Gd7Cu16TaO32 (space group C2) was studied in r2SCAN+U, where its volume equals 11.0 Å³ per atom. BaFe8CoSi4 (space group I4/mcm) was studied in DFT (r2SCAN), where its volume equals 14.1 Å³ per atom. Cd5(SH)S4Cl (space group Pmn21) was studied in r2SCAN+rVV10, where its energy of formation equals -0.77 eV per atom. Within r2SCAN+rVV10, a (111)-oriented surface of NaBi2OS2Cl (space group P4/nmm) is found to have a surface energy of 0.43 J/m². Within r2SCAN+rVV10, a (110)-oriented surface of CdGa2Al2SiSb6 (space group I-42d) is found to have an ionization potential of 4.88 eV. Within hybrid DFT (HSE06), ZnZrSn5O13 (space group C2/m) is found to have a net moment of 0.00 μB per atom. Within DFT (r2SCAN), Ga2SiO4F2 (space group Pnma) is found to have a density of 4.83 g/cm³ and a cohesive energy of 5.26 eV/atom. Within DFT (r2SCAN), a dilute O solute in ScHf2TaC4 (space group R-3m) is found to have a heat of solution of O on C's site of -8.75 eV, a heat of solution of O on C's site at saturation of -2.08 eV and a change of volume by one atom of O on C's site of -3.7 Å³. Within r2SCAN+rVV10, Mg3VS4 (space group P-3m1) is found to have a shear modulus of 60 GPa and a Young's modulus of 145 GPa. The H_i defect in WMoS4 (space group Pnma) was studied in r2SCAN+rVV10, against HSE06's band edges, where its defect's donor level, below the conduction-band bottom equals 0.61 eV, its defect's acceptor level, above the valence-band top equals 1.17 eV, its defect's deepest level, from the nearer band edge equals 0.61 eV and its formation energy of interstitial H⁺ at the valence-band top equals 1.41 eV. Within DFT (r2SCAN), the (10-1) surface of MnSn2O5 (space group Cc) is found to have a surface energy of 1.06 J/m². Li2Zn3S4 (space group P-42m) was studied in hybrid DFT (HSE06), where its computed least direct gap equals 3.54 eV. hexagonal MnInO3 (space group P6_3cm) was studied in DFT (r2SCAN), where its bulk modulus equals 187 GPa. Within DFT (r2SCAN), CsAlSi2As4 (space group P2) is found to have a volume of 30.8 Å³ per atom. RbGa2AlF8 (space group Cmme) was studied in r2SCAN+rVV10, where its bulk modulus equals 51 GPa. The (111) surface of Cs2PtI6 (space group Fm-3m) was studied in DFT (r2SCAN), where its surface energy equals 0.08 J/m². Within DFT (r2SCAN), Be2SiC2 (space group P42/nmc) is found to have a volume of 8.2 Å³ per atom. Within DFT (r2SCAN), NiPt3Al6 (space group P3m1) is found to have a density of 8.70 g/cm³, an energy above competing phases of 9 meV/atom, a cohesive energy of 5.29 eV/atom and a states at Fermi level of 0.18 per eV per atom. Within DFT (r2SCAN), Be9Zn3As4Te6 (space group C222) is found to have a bulk modulus of 65 GPa. Within DFT (r2SCAN), MnCoPdSn (space group F-43m) is found to have a net moment of 1.47 μB per atom. Within DFT (r2SCAN), Ti2AgGa2Al3 (space group Pmmm) is found to have a net moment of 0.00 μB per atom. Within r2SCAN+U, K2V3O8 fresnoite is found to have a shear modulus of 19 GPa and a Young's modulus of 50 GPa. Measurements on Mg3Sb2 (P-3m1) find a volume of 26.18 Å³/atom (diffraction). Mg3Sb2 (space group P-3m1) was studied in r2SCANh, where its volume equals 26.1 Å³ per atom. Within r2SCAN+rVV10, CsSb (space group P2_12_12_1) is found to have a net moment of 0.00 μB per atom.